According to DFT (PBEsol), the (100) surface plane of CdTi (P4/nmm) (7.2 Å thick) has an electronic DOS in a window of about ±0.2 eV centered on the Fermi energy of 1.339 states/eV per atom.
At the WC level, Pb3GeSn2 (P3m1) shows an electronic DOS in a window of about ±0.2 eV centered on the Fermi energy of 0.215 states/eV per atom.
According to DFT (PBEsol), the (100) surface plane of chromium niobate (CrNbO4) (I-4m2) (5.8 Å thick) has an electronic DOS in a window of about ±0.2 eV centered on the Fermi energy of 0.255 states/eV per atom, a spin polarization near EF of 78.00 % and a largest local magnetic moment (spin contribution) of 2.172 Bohr magnetons.
At the WC level, the (001) surface plane of MoSi2-type Zr2Cu (22.1 Å thick) shows an electronic DOS in a window of about ±0.2 eV centered on the Fermi energy of 1.125 states/eV per atom.
According to DFT (PBEsol), a (10-10) film of iron selenide (FeSe) (approximately 10 Å thick) has an electronic DOS in a window of about ±0.2 eV centered on the Fermi energy of 1.108 states/eV per atom, a spin polarization near EF of -38.56 % and a largest local magnetic moment (spin contribution) of 2.134 Bohr magnetons.
According to DFT (PBEsol), HfCo2Si2 (I4/mmm) has an electronic DOS in a window of about ±0.2 eV centered on the Fermi energy of 0.507 states/eV per atom.
According to rev-vdW-DF2, a sheet of PtTiSe3Te (Pm) (2-layer slab) has an electronic DOS in a window of about ±0.2 eV centered on the Fermi energy of 0.250 states/eV per atom.
At the DFT (PBE) level, the (001) surface plane of ordered Hf0.6Zr0.4 (C2/m) (14.5 Å thick) shows an electronic DOS in a window of about ±0.2 eV centered on the Fermi energy of 1.335 states/eV per atom.
According to DFT (PBEsol), Co (Fm-3m) has an electronic DOS in a window of about ±0.2 eV centered on the Fermi energy of 1.124 states/eV per atom, a mean magnitude of the group velocity on the Fermi surface of 3.850 10⁵ m/s, a spin polarization near EF of -73.16 % and a largest local magnetic moment (spin contribution) of 1.691 Bohr magnetons. In the lab, Co (cubic close-packed (fcc), nanocrystalline, Fm-3m) shows an ordered moment of 1.8 μB (film, 21.6 nm, for Co, 300 K, SQUID magnetometry).
According to r2SCAN meta-GGA, the (110) surface of AlCu (P4/mmm) (4.0 Å film) has an electronic DOS in a window of about ±0.2 eV centered on the Fermi energy of 0.328 states/eV per atom.
At the DFT (PBEsol) level, the (11-20) surface plane of CSi3 (R3m) (5.0 Å thick) shows an electronic DOS in a window of about ±0.2 eV centered on the Fermi energy of 0.358 states/eV per atom.
At the PBE+D3(BJ) level, Ta2LiS4 (P-3m1) shows an electronic DOS in a window of about ±0.2 eV centered on the Fermi energy of 0.382 states/eV per atom.